Calculated properties

Compound & Space group & System & experimental value & Method & Calculated E_g^dir [eV] \\
\hline
AlYPAs & R3m & - & - & SCAN & 1.974 \\
MoWS3Se & P3m1 & -2.25% (0001) biaxial strain, out-of-plane dimension fixed & - & revTPSS & 1.458 \\
AlIn2Sb3 & P3m1 & - & - & PBE & 0.181 \\
AlIn2YN4 & Pm & - & - & PBE & 1.023 \\
InTlS2-II & - & - & InTlS2 (monoclinic layered, C2/c): smallest direct gap 2.28 eV (300 K, optical measurements) & r2SCAN & 1.580 \\
defect chalcopyrite In2CdTe4 & I-4 & - & smallest direct gap 1.25 eV (293 K, unpolarized, optical absorption) & PBEsol0 & 2.030 \\
Ge2SSe & P21/m & +1.2% isotropic strain within the (001) plane & unstrained Ge2SSe (alloy, Pnma): smallest direct gap 1.38 eV (polarised absorption and photoreflectance) & HSE06@PBE & 1.705 \\
ZrHfPbBaO6 & Pmmm & ε_[010] = +1%, uniaxial & - & HSE06@PBE & 4.824 \\
FeBiO3 & R3c & alternating spin-up and spin-down (0001) planes & - & r2SCAN & 1.872 \\
Ga2InN3 & R3 & +1.6% uniaxial strain along [0001], other dimensions held & - & WC & 0.700 \\
zinc-blende ZnS & F-43m & - & band gap 3.68 eV (zinc blende, direct, bulk) & GW (G0W0 from PBEsol) & 3.068 \\
TiZrO4 & Pmma & -3% isotropic strain within the (001) plane & unstrained TiZrO4 (alloy, Pbcn): band gap 3.65 eV (diffuse reflectance at room temperature) & r2SCAN & 2.893 \\
InGaAl2N4 & P3m1 & +2% biaxial strain in the (0001) plane & - & GW (G0W0 from PBE) & 2.160 \\
polar orthorhombic HfO2 & Pca21 & - & HfO2 (phase not stated): smallest direct gap 5.9 eV & HSE06@PBE & 6.645 \\
Hg2PbS2Se & P3m1 & - & - & r2SCAN & 0.475 \\
LiICl2 & R-3m & at 1.5 GPa & - & PBE+D4 & 1.803 \\